Simulation summary

According to r²SCAN, SrPbTi<sub>2</sub>O<sub>6</sub> (space group Amm2, #38) has a cell volume per atom of 12.4 A^3/atom.

At the r²SCAN level, MnRuP (space group Pnma) shows a cell volume per atom of 13.5 A^3/atom.

At the r²SCAN level, the (100) surface of AgBiOTe (space group P4/nmm) shows a specific surface energy of 0.36 J/m2.

According to r²SCAN, the (112) surface of Ti3Fe5P4 (space group Pm) has a specific surface energy of 1.82 J/m2.

According to HSE06, AgIn3As2Te2 (space group P-4m2) (temperature: 300) has a four-phonon scattering rate normalized to the total rate for heat-carrying phonons at 300 K (BTE at the HSE06 level) of 23.5 % and a HSE06 BTE mean free path Λ<sub>50</sub> at 50% thermal conductivity accumulation at 300 K of 37.3 nm.

At the G0W0 from r²SCAN level, ordered Mg<sub>0.5</sub>Hg<sub>0.25</sub>Zn<sub>0.25</sub>S (space group Pmn2<sub>1</sub>, #31) shows a calculated minimum direct gap minus fundamental gap from G0W0, excluding exciton binding of 0.00 eV.

According to r²SCAN+DMFT at 600 K with a fixed double counting, paramagnetic, with an assumed rate for phonons, RbMn<sub>2</sub>S<sub>4</sub> (space group P2/m, #10) has a ρ(T = 600 K) calculated within DMFT of 576 μΩ cm.

According to r²SCAN, Sc<sub>4</sub>InN<sub>3</sub> (space group P6<sub>3</sub>/mmc, #194) has a density of 4.93 g/cc, an energy relative to competing phases of -2 meV atom⁻¹, a cohesive energy (E<sub>coh</sub>) of 5.88 eV per atom and a total DOS at the Fermi energy of 0.24 per eV per atom.

According to PBEsol, TiVSnC (space group P63mc) has a density of 6.90 g/cc, an energy relative to competing phases of 8 meV atom⁻¹ and a total DOS at the Fermi energy of 0.72 per eV per atom.

According to r²SCAN, strontium digermanide (SrGe<sub>2</sub>) (space group I4<sub>1</sub>/amd, #141) (spin-paired calculation) has a B<sub>0</sub> of 48 GPa.

According to Boltzmann equation in the hybrid HSE06, wurtzite magnesium selenide has a ratio of coherences' conductivity κ<sub>C</sub> to total lattice thermal conductivity at 300 K (Boltzmann equation, HSE06) of 0.16 %, a max-to-min anisotropy ratio of the phonon thermal conductivity at 300 K from HSE06 BTE calculations of 1.19, a lattice contribution to the thermal conductivity at 300 K, minimized over direction (Boltzmann equation, HSE06 hybrid functional) of 22.23 W m-1 K-1, an average phonon broadening relative to mode frequency at 300 K from the BTE with the HSE06 hybrid functional of 0.80 % and a directionally averaged HSE06 κ<sub>L</sub> at 300 K of 23.61 W m-1 K-1.

At the Boltzmann equation in r²SCAN+rVV10, with Ra's mass set to 87.6 level, Ra<sub>2</sub>MnS<sub>3</sub> (space group Pnma, #62) (temperature: 300, mass of: Ra, mass: 87.6) shows a mean phonon Γ/ω at 300 K (r2SCAN BTE, atomic mass of one species altered) of 1.39 %, a share of κ<sub>lat</sub> due to interband phonon tunnelling at 300 K (r2SCAN, Boltzmann equation, mass substitution on one element) of 6.33 %, a four-phonon scattering fraction for heat-carrying modes at 300 K from the Boltzmann transport equation with r2SCAN and an altered atomic mass for one element of 5.4 % and a phonon mean free path at 50% cumulative lattice thermal conductivity at 300 K (BTE, r2SCAN, one element's mass changed) of 27.2 nm.

According to r²SCAN, B2 rhodium aluminide has a formation energy per atom of -1.17 eV per atom. As measured, it has a formation enthalpy of -212.7 kJ/mol (powder, direct synthesis calorimetry).

At the Meep, on r²SCAN level, Pm<sub>2</sub>Se<sub>5</sub> (space group Cmcm, #63) shows an ER of the wire-grid polarizer (WGP) at 365 nm of 11.4 dB and a WGP transmittance at 365 nm of 75 %.

According to r²SCAN+rVV10, a (010)-oriented surface of tin(II) oxide (SnO) (space group Pca2<sub>1</sub>, #29) has an E<sub>vac</sub> − E<sub>VBM</sub> of 5.20 eV. Measurements on SnO (P4/nmm) find an ionisation energy of 4.65 eV (film, p-type, measured in air, photoelectron spectroscopy in air).

At the r²SCAN level, scandium orthoniobate (ScNbO<sub>4</sub>) (space group Cmcm, #63) shows a modulus of rigidity of 89 GPa and an elastic modulus of 227 GPa.